formula & space group & system & method & lattice parameter along the a axis [Å] & b-axis length [Å] & cell length c [Å] & density [g/cm^3] & mean nearest-neighbour distance [Å] & shortest Al–neighbor distance in the first coordination shell [Å] & measured \\
\hline
aluminum chloride (AlCl₃) & C2/m, monoclinic & under 4 GPa & PBE+D3(BJ) & 5.769 & 9.985 & 5.765 & 2.825 & 2.299 & 2.298 & AlCl3 (C2/m): a = 5.914, b = 10.234, c = 6.148 Å (diffraction structure refinement, on the paper's own axes); AlCl3 (C2/m) at ambient pressure: density 2.44 g/cm³ (given as relative density) \\